Calculated properties

Q: What does r²SCAN+rVV10 give for tetragonal MoHf₃As₆ (space group P4/nmm)?
A: The cell volume per atom is 18.2 Å^3/atom.

Q: What does r²SCAN+rVV10 give for orthorhombic SnGeO (space group Ama2)?
A: The cell volume per atom is 18.9 Å^3/atom.

Task: estimate the r2SCAN result for TaCuSi (space group Pnma).
Answer: cell volume per atom 13.8 Å^3/atom

Q: What does r2SCAN give for hexagonal Co₃Ti₂Si (space group P6₃/mmc)?
A: The cell volume per atom is 12.1 Å^3/atom.

Task: estimate the r2SCAN result for tetragonal MoLuGe (space group I4/mmm).
Answer: cell volume per atom 18.8 Å^3/atom

Q: What does r2SCAN give for isokite (CaMgPO₄F)?
A: The cell volume per atom is 11.4 Å^3/atom.

Q: What does r²SCAN+rVV10 give for Mg3SbP (space group P63cm)?
A: The cell volume per atom is 25.2 Å^3/atom.

Task: estimate the r²SCAN+rVV10 result for orthorhombic Si₂O₃S (space group Cmcm).
Answer: cell volume per atom 16.5 Å^3/atom

Q: What does r²SCAN+rVV10 give for monoclinic TiZr₂O₆ (space group P2₁/c)?
A: The cell volume per atom is 11.2 Å^3/atom.

Task: estimate the r²SCAN+rVV10 result for orthorhombic InTe₂ (space group Pmma).
Answer: cell volume per atom 35.5 Å^3/atom

Q: What does r2SCAN give for orthorhombic RuTi₂O₆ (space group Pbcn)?
A: The cell volume per atom is 10.4 Å^3/atom.

Task: estimate the r²SCAN+rVV10 result for trigonal Zr₂CO₂ (space group P-3m1).
Answer: cell volume per atom 11.9 Å^3/atom

Q: What does r2SCAN give for monoclinic AgLi₂SiO₄ (space group C2/c)?
A: The cell volume per atom is 11.1 Å^3/atom.

Q: What does r2SCAN give for Mn3TiN3 (space group Pm-3m)?
A: The cell volume per atom is 10.3 Å^3/atom.

Task: estimate the r²SCAN+rVV10 result for monoclinic TiTl₄O₄ (space group P2₁/c).
Answer: cell volume per atom 21.9 Å^3/atom

Task: estimate the r2SCAN result for tetragonal AuFeSr₂S₄ (space group P4₂/mmc).
Answer: cell volume per atom 26.0 Å^3/atom

Q: What does r²SCAN+rVV10 give for triclinic Bi₂Ge₂S₅ (space group P-1)?
A: The cell volume per atom is 24.4 Å^3/atom.

Q: What does r²SCAN+rVV10 give for Cu2Sn3SiN4 (space group Cm)?
A: The cell volume per atom is 18.1 Å^3/atom.

Experimentally, RbAu (Pm-3m) has a volume of 34.41 Å³/atom (293 K, diffraction).
Q: What does r2SCAN give for hexagonal RbAu (rubidium auride) (space group P6₃/mmc)?
A: The cell volume per atom is 42.0 Å^3/atom.

Task: estimate the r2SCAN result for orthorhombic IrNi₂Fe₂ (space group Pmmn).
Answer: cell volume per atom 12.0 Å^3/atom

Q: What does r2SCAN give for rhombohedral Mo₂InN₃ (space group R-3m)?
A: The cell volume per atom is 11.7 Å^3/atom.

Task: estimate the PBEsol result for FeRhIn6 (space group Pmn21).
Answer: cell volume per atom 21.1 Å^3/atom

Task: estimate the r²SCAN+U result for VO(OH) (space group Pc).
Answer: cell volume per atom 8.3 Å^3/atom

Q: What does r2SCAN give for orthorhombic AuMnGe (space group Cmcm)?
A: The cell volume per atom is 16.9 Å^3/atom.